{"formula": "hexagonal gallium phosphide", "case": "+1.5% (10-10) biaxial strain", "xc": "r2SCAN+D3(BJ)-ATM", "ΔE vs. the undeformed cell [meV atom⁻¹]": 5.513, "mean in-plane stress (negative in compression) [GPa]": 2.876}
{"formula": "MgSb2C2", "sg": "P-3m1", "xc": "r2SCAN", "mean atomic volume [Å^3/atom]": 18.1}
{"formula": "Ca6Mg2O", "sg": "Fm-3m", "xc": "LDA", "electronic density of states near the Fermi level (within about 0.2 eV) [states/eV per atom]": 0.899}
{"formula": "ZrNbAs", "sg": "I4/mmm", "xc": "optB88-vdW", "electronic density of states near the Fermi level (within about 0.2 eV) [states/eV per atom]": 0.554}
{"formula": "Tl2NaInF6", "sg": "I4/m", "xc": "LDA", "hole effective mass (harmonic mean over directions) [m0]": 2.161}
{"formula": "Pt4AgTi3Cu2", "sg": "Pmmm", "xc": "r2SCAN", "heat of formation [eV atom⁻¹]": -0.60}
{"formula": "BaSrI4", "sg": "R-3m", "xc": "PBEsol", "mean atomic volume [Å^3/atom]": 43.1}
{"formula": "Cd2ZnSe3", "sg": "P3m1", "xc": "HSE06", "remark": "without LO-TO splitting", "ω_max(Γ) [cm⁻¹]": 218}
{"formula": "CdGa2Se3Te", "sg": "P1", "xc": "r2SCAN", "a-axis lattice constant [angstrom]": 5.881, "lattice parameter b [angstrom]": 5.979, "c [angstrom]": 6.848, "crystal density [g/cm3]": 5.257, "average nearest-neighbour interatomic distance [angstrom]": 2.489, "average distance d_avg from Ga to the 4 nearest atoms [angstrom]": 2.478}
{"formula": "aluminum selenide (Al2Se3)", "sg": "Cc", "experiment": "volume 24.63 Å³/atom (diffraction)", "xc": "HSE06", "mean atomic volume [Å^3/atom]": 25.5}
{"formula": "GaAsSiS", "sg": "P3m1", "xc": "r2SCAN+D3(BJ)", "m_e* [m0]": 0.47}
{"formula": "Lu2In", "sg": "P6_3/mmc", "xc": "LDA", "computed band gap E_g [eV]": 0.00}
{"formula": "FeSi-type RuSi", "sg": "P213", "case": "-3% uniaxial strain along [001]", "xc": "CHGNet 0.3.0 (machine-learned potential)", "remark": "without LO-TO splitting", "ω_max(Γ) [cm⁻¹]": 187}
{"formula": "RbLiHgTe", "sg": "F-43m", "xc": "r2SCAN", "mean atomic volume [Å^3/atom]": 32.3}
{"formula": "AcAgOS", "sg": "P4/nmm", "xc": "HSE06", "computed direct gap E_g,dir [eV]": 2.180}
{"formula": "InGa2AlAs4", "sg": "I-4", "xc": "PET-OMat-S (machine-learned potential)", "mean atomic volume [Å^3/atom]": 25.1}